First-principles data

N3Re4Ti (space group P-6m2, No. 187) by r²SCAN -> shear modulus G 237 GPa, elastic modulus 590 GPa
CaHfV2O8 (space group I-4) by r²SCAN -> calculated energy band gap 2.82 eV
Cu6O4Sr (space group Pbcn, No. 60) by r²SCAN+U -> shear modulus G 11 GPa, elastic modulus 32 GPa
C54-titanium disilicide by r²SCAN -> width of the energy window where the principal components of Re ε differ in sign 0.00 eV, chroma C* 4, lightness L* 75, CIELAB red–green component -1, CIE b* 3, smallest eigenvalue of the plasma frequency tensor 5.07 eV
AgCs2NbTe4 (space group Fddd, No. 70) by HSE -> calculated energy band gap 1.90 eV
TlAgZn2As2S6 (space group I-42m) by r²SCAN -> density 4.67 g/cc, E_hull (compound itself excluded from the hull) 44 meV per atom, cohesive energy 3.07 eV per atom
pyrite-type gold diantimonide by r²SCAN -> shear modulus G 30 GPa, elastic modulus 79 GPa
magnesium tungsten oxide (space group P-1, No. 2) by r²SCAN+U -> atomic volume 12.7 Å^3/atom [experiment: MgWO4 (P2/c): volume = 10.98 Å³/atom (diffraction)]
Ag2Se3Zn2 (space group I-4m2, No. 119) by r²SCAN+rVV10 -> atomic volume 21.9 Å^3/atom
IrSiP (space group Pmn21) by r²SCAN -> density 9.16 g/cc, E_hull (compound itself excluded from the hull) 82 meV per atom, cohesive energy 5.70 eV per atom
CuNb3O20Ti6 (space group C2, No. 5) by HSE -> calculated energy band gap 1.22 eV
Zr6ON2 (space group Pnnm), (001) surface by r²SCAN -> E_surf 1.94 J m-2
Cs4MnO4 (space group I-4, No. 82) by r²SCAN+U -> density 4.76 g/cc
Os5Ti6Zn (space group P4/mmm, No. 123) by GGA-PBEsol -> atomic volume 14.4 Å^3/atom
Al9BaBi2Sb7Te (space group R3m, No. 160) by r²SCANh -> formation energy from the elements -0.38 eV per atom
AgCa2I5 (space group C2/m, No. 12), (001) surface plane by r²SCAN -> VBM depth below vacuum 6.76 eV